With HSE06, we obtain for Sn2GeSi [C2] (+2.4% [100] uniaxial strain) a mean atomic volume of 28.0 Å^3/atom.
With r2SCAN, we obtain for BaZrSb2O8 [P-3m1] a mean atomic volume of 18.0 Å^3/atom.
In the lab, C (Fd-3m) shows a volume of 5.67 Å³/atom (313 K, diffraction). With GFN1-xTB (tight binding), we obtain for C [Fd-3m] a mean atomic volume of 5.6 Å^3/atom.
With PBEsol, we obtain for ScInAl2N4 [P-4m2] (at 15 GPa) a mean atomic volume of 11.6 Å^3/atom.